Computed values

compound & space group & experimental value & theory & remark & net magnetization [μB per atom] \\
\hline
matlockite-type BiOI & - & - & r2SCAN+rVV10 & - & 0.0 \\
NiAs-type MgS & P63/mmc & - & r2SCAN meta-GGA & - & 0.0 \\
cubic CrGa4 & Im-3m & - & r2SCAN meta-GGA & - & 0.0 \\
V5S9 & C2 & - & r2SCAN meta-GGA & the magnetic order is undecided & 0.4 \\
trigonal Zr9Pb2C8 & P-3m1 & - & r2SCAN meta-GGA & - & 0.0 \\
beta-SiB3 & - & - & SCAN & - & 0.0 \\
LaFe3Si2 & P6/mmm & - & r2SCAN meta-GGA & - & 0.0 \\
MnSb2O6 & P42/mnm & MnSb2O6 (trigonal chiral layered, P321): saturation moment per atom 0.5444 μB (powder, in a saturating field, 2.4 K, pulsed-field magnetisation) & HSE06 hybrid DFT & - & 0.0 \\